According to DFT (PBEsol), tetragonal YLiO2 (space group I41/amd) has a V/N of 12.6 Å³ per atom. In the lab, YLiO2 (P21/c) shows a volume of 12.87 Å³/atom (diffraction).
At the r2SCAN meta-GGA level, trigonal In5CdPt3 (space group P3m1) shows a V/N of 21.9 Å³ per atom.
At the r2SCAN+rVV10 level, WOClF (space group Immm) shows a V/N of 16.1 Å³ per atom.
At the r2SCAN meta-GGA level, Bi2GeO5 (space group Cmc21) shows a V/N of 14.7 Å³ per atom. In the lab, it shows a volume of 14.46 Å³/atom (diffraction).